First-principles data

orthorhombic Gd3AlO6 [No. 36] by the Hubbard-I limit (on PBEsol, with multiplets scaled to measurement) → f ion's valence in the Hubbard-I limit 3, energy to bring an electron from the filled bands into the f shell, in the Hubbard-I limit 8.2 eV